DFT results

compound	space group	theory	remark	result	measured
hexagonal BiNbC2	P63mc	HSE06+D3(BJ)-ATM	-	theoretical band gap 0.66 eV	-
epsilon-iron monosilicide	-	GW (G0W0@PBEsol)	doubtful: the step to a band edge, which was taken from another method's bands, may not hold here	theoretical direct band gap 0.187 eV	smallest direct gap = 0.07 eV (cubic FeSi (B20), single crystal, 7 K, spectroscopic ellipsometry)
tetragonal ordered Cd0.6Zn0.4O	I4/mmm	DFT-LDA	-	E_f -1.25 eV atom⁻¹	-
tetragonal CoCu2Al3	P4/mmm	DFT (PBE)	-	magnetization M 0.08 μB/atom	-